At the PBEsol level, ordered In0.5Ga1.5O3 (space group Cm) (under 9 GPa) shows a volume of 10.4 Å³ per atom.
At the PBE+D3(BJ) level, ReWSe4 (space group P-6m2) (under 2 GPa) shows a volume of 18.9 Å³ per atom.
At the PBEsol level, β-V2Zn2O7 ((010) plane strained biaxially by +2%) shows a volume of 12.2 Å³ per atom. In the lab, unstrained V2Zn2O7 (C2/m) shows a volume of 12.71 Å³/atom (diffraction).
According to PBE+D4, In2GaAlSe6 (space group P-6m2) has a volume of 24.5 Å³ per atom.
At the PBE level, SnMg3O4 (space group C2/m) shows a volume of 11.9 Å³ per atom.
According to PBEsol, Ca2ScNbO6 (space group I4/m) has a volume of 12.2 Å³ per atom.
At the PBEsol level, R8 Ge (space group R-3) shows a volume of 20.6 Å³ per atom. Experimentally, Ge (Fd-3m) has a volume of 22.64 Å³/atom (298 K, diffraction).
At the PBEsol level, Ga4PAs2Sb (space group Pm) ((100) plane strained biaxially by -1.5%) shows a volume of 22.9 Å³ per atom.